1. CsK2RhO2 in I4/mmm, neutral K vacancy, 30-atom cell: HISS theoretical widest gap in the density of states around E_F 2.672 eV, theoretical highest occupied to lowest unoccupied eigenvalue gap 0.000 eV, total spin moment per cell 11 μ_B, largest on-site spin moment 1.340 μ_B
2. KIO₃ in R3c: rSCAN theoretical widest gap in the density of states around E_F 3.268 eV, theoretical highest occupied to lowest unoccupied eigenvalue gap 3.268 eV; vs experimental value: KIO3 (P1): optical gap = 4.02 eV (single crystal, 298 K, optical absorption edge)
3. MgZn₅S₅Se in P3m1, Te-on-Se substitution, 1 out of 4: r2SCAN+D3(BJ)-ATM theoretical widest gap in the density of states around E_F 1.796 eV, theoretical highest occupied to lowest unoccupied eigenvalue gap 1.796 eV
4. vanadium oxide (V₂O₅) in P1̄, Ca-on-vanadium substitution (5-fold site), 1 out of 8: DFT-HSE06 (remark: doubtful: the moment doesn't fit the electron count, so bands are partly filled on this k-mesh) theoretical widest gap in the density of states around E_F 1.722 eV, theoretical highest occupied to lowest unoccupied eigenvalue gap 0.000 eV, total spin moment per cell 2 μ_B, largest on-site spin moment 1.121 μ_B; vs experimental value: undoped V2O5 (Pmmn): band gap = 2.1 eV
5. Hg₂OCl in P1̄, N-on-O substitution, 1 out of 8: DFT-HSE06 theoretical widest gap in the density of states around E_F 2.370 eV, theoretical highest occupied to lowest unoccupied eigenvalue gap 2.370 eV, total spin moment per cell 1 μ_B, largest on-site spin moment 0.782 μ_B
6. magnesium yttrium telluride (MgY₂Te₄) in I4₁/amd, Se-on-Te substitution, 1 out of 16: DFT-HSE06 theoretical widest gap in the density of states around E_F 1.282 eV, theoretical highest occupied to lowest unoccupied eigenvalue gap 1.282 eV
7. Bi₂O₂Se in I4/mmm, Te-on-Se substitution, 1 out of 5: DSH theoretical widest gap in the density of states around E_F 0.942 eV, theoretical highest occupied to lowest unoccupied eigenvalue gap 0.942 eV
8. cesium lithium manganese hydride (Cs₂LiMnH₆) in P3̄, neutral native H interstitial, calculated in a cell of 30 atoms: DFT-HSE06 theoretical widest gap in the density of states around E_F 2.871 eV, theoretical highest occupied to lowest unoccupied eigenvalue gap 2.871 eV, total spin moment per cell 5 μ_B, largest on-site spin moment 2.143 μ_B
9. YCuSe2 in P21/c: DFT-HSE06 theoretical widest gap in the density of states around E_F 1.811 eV, theoretical highest occupied to lowest unoccupied eigenvalue gap 1.811 eV
10. tetragonal SrTiO3 in I4/mcm: DFT-HSE06 theoretical widest gap in the density of states around E_F 3.432 eV, theoretical highest occupied to lowest unoccupied eigenvalue gap 3.432 eV; vs experimental value: band gap = 3.22 eV (perovskite, single crystal, 8 K, photoluminescence)
11. magnesium cadmium zinc selenide (MgCdZnSe₃) in Cm, In-on-Zn substitution, 1 out of 6: DFT-r2SCAN theoretical widest gap in the density of states around E_F 1.658 eV, theoretical highest occupied to lowest unoccupied eigenvalue gap 0.000 eV
12. GaAl₄B₃N₈ in Cm, neutral N vacancy (site 2 of 8), calculated in a cell of 32 atoms: DFT-PBEsol theoretical widest gap in the density of states around E_F 1.325 eV, theoretical highest occupied to lowest unoccupied eigenvalue gap 0.218 eV
13. InAlPAs in Pmm2, neutral Al vacancy (next to 4 As), calculated in a cell of 32 atoms: vdW-DF2 theoretical widest gap in the density of states around E_F 0.217 eV, theoretical highest occupied to lowest unoccupied eigenvalue gap 0.000 eV
14. GeS₂ in I4̄2d, vanadium-on-Ge substitution, 1 out of 16: r2SCAN+rVV10 theoretical widest gap in the density of states around E_F 0.979 eV, theoretical highest occupied to lowest unoccupied eigenvalue gap 0.979 eV; vs experimental value: undoped GeS2 (amorphous): optical gap = 3.2 eV (298 K, approximate)
15. BeV2O6 in C2, neutral Be interstitial, 36-atom cell: DFT-r2SCAN (remark: doubtful) theoretical widest gap in the density of states around E_F 1.876 eV
16. potassium platinum arsenide (K₂PtAs₂) in C2/c, neutral native As interstitial, calculated in a cell of 30 atoms: mBEEF theoretical widest gap in the density of states around E_F 0.332 eV, theoretical highest occupied to lowest unoccupied eigenvalue gap 0.041 eV